DFT results

Q: What does PET-OMAD-S (machine-learned potential) give for AgH (silver hydride) (P63/mmc, No. 194) (remark: without LO-TO splitting)?
A: The highest Γ-point phonon frequency is 924 cm^-1.

Q: What does SevenNet-l3i5+D3(BJ) (machine-learned potential) give for Cs4TlCl5 (I4, No. 79) (remark: without LO-TO splitting)?
A: The highest Γ-point phonon frequency is 130 cm^-1.

Task: estimate the HISS result for Ca2GeO4 (Fddd).
Answer: computed minimum direct band gap 6.413 eV

Q: What does optB86b-vdW give for HfPdGe (P63mc, No. 186)?
A: The formation energy from the elements is -0.75 eV per atom.

Q: What does TM give for VTaSi (P4/nmm)?
A: The N(E) within ~0.2 eV of E_F is 0.739 states/eV per atom.

Task: estimate the r²SCAN result for K2SrTa2O7 (I4/mmm) (at 9 GPa).
Answer: computed band gap E_g 2.65 eV
Experimentally, K2SrTa2O7 (I4/mmm) has an optical gap of 3.8 eV (roughly, at an unstated temperature, by diffuse reflectance, on a powder).

Q: What does SevenNet-0 (machine-learned potential) give for Ti2CoIr3 (R-3m, No. 166)?
A: The formation energy from the elements is -0.52 eV per atom.

Task: estimate the r2SCAN+rVV10 result for NiPdAg2O4 (P2/m, No. 10) ((001) in-plane biaxial strain of +2%).
Answer: energy difference ΔE with respect to the unstrained lattice 5.505 meV/atom and average of the two in-plane principal stresses (tension taken as positive) 3.554 GPa

Task: estimate the PBEsol result for TaTiMo2Si4 (Pm, No. 6).
Answer: intrinsic resistivity at 300 K 65.1 μΩ·cm

Task: estimate the HSE06 result for ordered In0.25Al0.75N (Pm, No. 6) ((010) in-plane biaxial strain of -1%).
Answer: computed minimum direct band gap 3.531 eV

Q: What does GW (G0W0@HSE06) give for Cd2Zn2SSe3 (R3m, No. 160)?
A: The computed minimum direct band gap is 1.950 eV.

Q: What does HSE06 give for Y2NiMg (P4/mmm, No. 123) (at the lattice parameters of Y2NiZn)?
A: The computed band gap E_g is 0.00 eV.

Task: estimate the r²SCAN result for BeCu2GeTe4 (I-42m, No. 121) (at the lattice parameters of BeCu2SiTe4).
Answer: softest optical mode frequency at q = 0 (negative if unstable) 61.52 cm^-1

Task: estimate the HSE06 result for HgSc4Sb4S (R3m, No. 160) (remark: doubtful).
Answer: m_h* (harmonic average over directions) 4.541 mₑ

Task: estimate the r²SCAN result for Na2LaTlI6 (R3, No. 146) (remark: without LO-TO splitting).
Answer: highest Γ-point phonon frequency 145 cm^-1

Q: What does r²SCAN give for CsRbSbF5 (Amm2) (+0.8% biaxial strain in the (100) plane)?
A: The mean atomic volume is 20.4 Å3/atom.

Task: estimate the MACE-MPA-0 (machine-learned potential) result for RbTl2NbSe4 (I-42m) (at 1 GPa) (remark: without LO-TO splitting).
Answer: highest Γ-point phonon frequency 293 cm^-1

Q: What does rVV10 give for Bi2Sb2S3 (R-3m, No. 166)?
A: The mean atomic volume is 28.5 Å3/atom.

Q: What does r²SCAN give for TlGe2Sb (I-42d)?
A: The computed band gap E_g is 0.00 eV.

Q: What does PBEsol give for BiO2 (C2/c) (+2% uniaxial strain along [001])?
A: The energy difference ΔE with respect to the unstrained lattice is 1.584 meV/atom and the axial stress under uniaxial loading (tensile positive) is 1.642 GPa.

Q: What does PBEsol give for vacancy-ordered double perovskite Cs2GeCl6 (Fm-3m)?
A: The softest optical mode frequency at q = 0 (negative if unstable) is 50.01 cm^-1.

Q: What does r²SCAN give for Sr2IrCuC (P4/mmm)?
A: The mean atomic volume is 22.9 Å3/atom.

Task: estimate the HSE06 result for Na2ThAs2 (P-3m1, No. 164) ((11-20) in-plane biaxial strain of -1.2%).
Answer: softest optical mode frequency at q = 0 (negative if unstable) 101.4 cm^-1

Q: What does r²SCAN give for KRbMg3GeP4 (P2, No. 3) ([001] axis strained by +2.4%, remaining dimensions unchanged)?
A: The energy difference ΔE with respect to the unstrained lattice is 1.580 meV/atom and the axial stress under uniaxial loading (tensile positive) is 0.810 GPa.

Task: estimate the HISS result for Zr2SnS2Se4 (P3m1, No. 156) (-2.4% strain applied along the [11-20] axis).
Answer: computed band gap E_g 0.95 eV

Task: estimate the HSE06 result for Ba3Sc2Cu2O5Se2 (I4/mmm, No. 139) (at the lattice parameters of Ba3Sc2Cu2O5S2).
Answer: computed minimum direct band gap 2.813 eV
In experiments on unstrained Ba3Sc2Cu2O5Se2 (I4/mmm), the band gap is 3.09 eV (powder, diffuse reflectance).

Task: estimate the r²SCAN result for VNb2TaC4 (Pmmm, No. 47).
Answer: calculated density 9.016 g/cm3, ⟨d_NN⟩ 2.183 Å, unit-cell edge length a 3.127 Å, cell parameter along the b axis 4.404 Å, c 6.229 Å and avg. NN distance at the V site (6 neighbors) 2.190 Å

Task: estimate the MACE-MPA-0 (machine-learned potential) result for Mg2HfZr7Zn2 (I4mm, No. 107) (+2% strain applied along the [001] axis).
Answer: softest optical mode frequency at q = 0 (negative if unstable) 65.08 cm^-1

Q: What does HISS give for Zr2Pt2GaP (I-42d)?
A: The computed band gap E_g is 1.58 eV.

Task: estimate the PBEsol result for Ca2ScWO6 (C2/m, No. 12).
Answer: Debye characteristic temperature from elastic data 546.9 K

Task: estimate the r²SCAN result for LaAl2B2 (P-3m1, No. 164).
Answer: calculated density 4.312 g/cm3, ⟨d_NN⟩ 2.388 Å, unit-cell edge length a 3.782 Å, c 6.669 Å and avg. NN distance at the B site (4 neighbors) 2.265 Å

Q: What does HSE06 give for Mo2AlC (R-3m)?
A: The mean atomic volume is 13.1 Å3/atom.